Calculated properties

We ran GGA-PBEsol on Zr4AuAlN2 in P-6m2 and found that its average DOS within approximately ±0.2 eV of the Fermi level is 0.509 states/eV per atom, its Hill shear modulus is 74.67 GPa, its E<sub>VRH</sub> is 193.9 GPa, its second-order elastic constant C<sub>11</sub> is 261.0 GPa, its second-order elastic constant C<sub>12</sub> is 101.8 GPa and its second-order elastic constant C<sub>13</sub> is 110.7 GPa. We ran r²SCAN on B2Al4N5As in P3m1 and found that its D<sub>calc</sub> is 3.535 g/cm³, its mean nearest-neighbor separation is 1.781 Å, its cell parameter a is 2.891 Å, its unit-cell edge length c is 17.82 Å and its average distance from the N site to its first coordination shell is 1.789 Å. When hexagonal LaNi<sub>2</sub>Al<sub>3</sub> in #191 is calculated with PET-OMAD-S (machine-learned potential), the frequency of the lowest Γ-point optical mode (negative values denote imaginary frequencies) is 100.9 1/cm. When monoclinic BeCdSe<sub>2</sub> in #8 is calculated with mBEEF, the directional harmonic mean hole mass ⟨1/m<sub>h</sub>*⟩⁻¹ is 0.416 m_e. When tetragonal BaPtZnGa<sub>2</sub> in #119 is calculated with LDA, the average DOS within approximately ±0.2 eV of the Fermi level is 0.633 states/eV per atom. We ran PBEsol+DMFT on NiAl5 in C2/m and found that its maximum long-time d-shell magnetic moment in the paramagnetic phase is 0.041 μ_B, its largest instantaneous d-shell magnetic moment is 0.999 μ_B and its quasiparticle mass enhancement 1/Z is 1.081. We ran HSE on Ag2AlAsS4 in P1 (+2.4% biaxial strain in the (001) plane) and found that its calculated minimum direct energy gap is 2.142 eV. We ran HSE on trigonal Al<sub>6</sub>AsSb<sub>5</sub> in #156 and found that its calculated minimum direct energy gap is 1.105 eV and its directional harmonic mean hole mass ⟨1/m<sub>h</sub>*⟩⁻¹ is 0.223 m_e. We ran LDA on BaAuInGe2 in I4mm and found that its mean atomic volume is 23.3 A^3/atom. When tetragonal Cu<sub>10</sub>CoNi in #139 is calculated with PET-OMat-S (machine-learned potential), the frequency of the lowest Γ-point optical mode (negative values denote imaginary frequencies) is 88.41 1/cm. When cubic Al<sub>5</sub>AgSe<sub>8</sub> in #216 is calculated with HSE, the formation energy from the elements is -0.88 eV atom⁻¹. When tetragonal ScIr<sub>2</sub>Ga<sub>2</sub> in #139 is calculated with GGA-PBEsol, the average DOS within approximately ±0.2 eV of the Fermi level is 0.532 states/eV per atom, the Hill shear modulus is 31.34 GPa, the E<sub>VRH</sub> is 88.22 GPa, the second-order elastic constant C<sub>11</sub> is 185.2 GPa, the second-order elastic constant C<sub>12</sub> is 145.9 GPa and the second-order elastic constant C<sub>13</sub> is 134.3 GPa. When trigonal Ti<sub>3</sub>Sn<sub>2</sub>S<sub>5</sub>Se<sub>5</sub> in #156 (at 6 GPa) is calculated with HSE06+D3(BJ), the calculated E<sub>gap</sub> is 0.00 eV. We ran r²SCAN on Ti4NiCu in P4/mmm and found that its 300 K lattice-scattering resistivity in the basal plane is 26.02 μΩ·cm, its phonon-limited resistivity along the c axis at 300 K is 61.03 μΩ·cm, its EPC constant λ is 0.393 and its electron mean free path λ (300 K) is 5.702 nm. We ran GGA-PBEsol on rhombohedral ordered Mg<sub>0.4</sub>Cd<sub>0.6</sub>S in #160 and found that its mean atomic volume is 23.8 A^3/atom. When cubic Ru<sub>7</sub>Pd in #229 (on the lattice of Fe7Pd) is calculated with HSE, the calculated E<sub>gap</sub> is 0.00 eV. When Sr2ZnTe2F2 in P-4m2 is calculated with RS-DDH, the calculated minimum direct energy gap is 3.042 eV. We ran r²SCAN on Zn2HfSnO6 in R3 and found that its formation energy from the elements is -2.25 eV atom⁻¹. When triclinic Sn<sub>3</sub>Pb<sub>5</sub>O<sub>12</sub> in #1 is calculated with HSE, the calculated minimum direct energy gap is 1.824 eV. When tetragonal LaEr<sub>2</sub>Tl in #123 is calculated with GGA-PBEsol (remark: doubtful), the formation energy from the elements is -0.28 eV atom⁻¹. We ran r²SCAN on MgCd2ZnO4 in R3m and found that its effective mass of electrons is 0.18 m_e. When orthorhombic CaTiO3 in Pnma is calculated with PET-OMAD-S+D3(BJ) (machine-learned potential), the mean atomic volume is 10.8 A^3/atom. Experiment gives it a volume of 11.18 Å³/atom (298 K, diffraction). When triclinic CuNb<sub>2</sub>S<sub>5</sub>O in #1 (+4.5% uniaxial strain along [010], other dimensions held) is calculated with r²SCAN, the mean nearest-neighbor separation is 2.179 Å and the longest O bond length in the first coordination shell is 2.031 Å. When cubic WN<sub>2</sub> in #227 (+3.6% biaxial strain in the (001) plane, other dimensions held) is calculated with PET-OMAD-S (machine-learned potential), the strain-induced change in total energy is 50.29 meV atom⁻¹ and the average in-plane stress (tensile positive) is 8.100 GPa.